First-principles data

As3N5 (C2/c) by HSE06 -> calculated smallest valence-to-conduction band gap at the same k-point 3.442 eV, reciprocal of the direction-averaged inverse hole effective mass 1.027 m0
C₁₈H₁₀S₄ (P1̄), at 4 gigapascals by DD-RSH-CAM -> calculated smallest valence-to-conduction band gap at the same k-point 1.462 eV
HfTiMo₂O₁₀ (P1̄), [001] axis strained uniaxially by +1.6% by r2SCAN -> calculated smallest valence-to-conduction band gap at the same k-point 2.676 eV
C₁₀H₁₆N₂O₈Pd (P1) by evGW0@PBEsol -> calculated smallest valence-to-conduction band gap at the same k-point 5.710 eV
AgAuCdO2 (C2/c) by HSE06 -> calculated smallest valence-to-conduction band gap at the same k-point 1.056 eV
ScPbIO₆ (P312), lattice fixed to that of GaPbIO₆ by GW (G0W0 from HSE06) -> calculated smallest valence-to-conduction band gap at the same k-point 4.759 eV
Ge₂Sn₃ZnO₆ (P4mm) by HSE06 -> calculated smallest valence-to-conduction band gap at the same k-point 1.661 eV
C₄H₆O₂S₂ (P1̄), at 1.5 gigapascals by r2SCAN+rVV10 -> calculated smallest valence-to-conduction band gap at the same k-point 2.724 eV
In2Se5 (Cc), -3% uniaxial strain along [100] by r2SCAN -> calculated smallest valence-to-conduction band gap at the same k-point 1.640 eV
Mg₂BeZn₂Te₅ (I4̄m2), [110] axis strained by -2.4%, remaining dimensions unchanged by MS2 -> calculated smallest valence-to-conduction band gap at the same k-point 2.227 eV
beta-CsPbBr₃ by rSCAN -> calculated smallest valence-to-conduction band gap at the same k-point 2.235 eV
SrBiO₃ (P2₁/c), +1.5% (010) biaxial strain by HSE06 -> calculated smallest valence-to-conduction band gap at the same k-point 2.048 eV, median energy of optical transitions 5.575 eV
Y₆SiC₂I₆ (C2/m) by HSE12 -> calculated smallest valence-to-conduction band gap at the same k-point 1.365 eV
Zr₂SnSSe₅ (Cm), +0.8% (001) biaxial strain by r2SCANh -> calculated smallest valence-to-conduction band gap at the same k-point 1.034 eV
Ag₄C₄N₄Te₃S (Pm), +4.5% (001) biaxial strain by LDA -> calculated smallest valence-to-conduction band gap at the same k-point 1.423 eV
Mg₄Sn₃S₇ (Imm2), at 1 gigapascals by PBEsol -> calculated smallest valence-to-conduction band gap at the same k-point 0.623 eV
CdTiN₂ (P3m1) by DD-r2SCANH -> calculated smallest valence-to-conduction band gap at the same k-point 1.496 eV
Cd2SeTe (P3m1), +4.5% shear strain between [0001] and [11-20] by HSE06 -> calculated smallest valence-to-conduction band gap at the same k-point 1.019 eV, strain energy per atom 2.601 meV atom⁻¹, shear stress σ_s 0.576 GPa
Os₂Sb₂TeS (P1̄) by r2SCAN -> calculated smallest valence-to-conduction band gap at the same k-point 1.025 eV
BaSrAg₂Sb₂ (P3̄m1) by GW (G0W0 from r2SCAN) -> calculated smallest valence-to-conduction band gap at the same k-point 0.952 eV
GeBr₄ (I4̄2m), at 3 gigapascals by HSE06+D3 -> calculated smallest valence-to-conduction band gap at the same k-point 4.048 eV
LiNbO3-type ZnTiO₃ (R3c) by CAM-B3LYP -> calculated smallest valence-to-conduction band gap at the same k-point 7.800 eV [observed: ZnTiO3 (R-3): band gap = 3.1 eV]
AgAlSe₂ (P4₂/m) by OFR2 -> calculated smallest valence-to-conduction band gap at the same k-point 2.972 eV [observed: AgAlSe2 (chalcopyrite, I-42d): band gap = 2.55 eV]
AgCd₂GaS₂Se₂ (Cm) by LMBJ -> calculated smallest valence-to-conduction band gap at the same k-point 1.068 eV
OsGa₂ (Fddd) by SOGGA11-X -> calculated smallest valence-to-conduction band gap at the same k-point 3.324 eV
C₂H₈IN (C2/m) by DD-r2SCANH -> calculated smallest valence-to-conduction band gap at the same k-point 7.307 eV
chalcopyrite MgSiN₂, +1.2% (001) biaxial strain by HSE06@PBE -> calculated smallest valence-to-conduction band gap at the same k-point 4.963 eV [observed: MgSiN2 (Pna21): smallest direct gap = 6.35 eV (film, optical transmittance)]
Sr3Hf2S7 (I4/mmm), on the lattice of Ba3Hf2S7 by vdW-DF -> calculated smallest valence-to-conduction band gap at the same k-point 1.146 eV
Na2UF8 (I4/mmm), +3.6% biaxial strain in the (001) plane, other dimensions held by DD-r2SCANH -> calculated smallest valence-to-conduction band gap at the same k-point 8.479 eV
B₃Al₅As₃P₅ (R3m) by HSE06 -> calculated smallest valence-to-conduction band gap at the same k-point 1.366 eV
InAl₄N₂P₃ (R3m) by GW (G0W0 from r2SCAN) -> calculated smallest valence-to-conduction band gap at the same k-point 0.916 eV
LaAlP₂O₆ (R3̄m) by PBEsol -> calculated smallest valence-to-conduction band gap at the same k-point 2.886 eV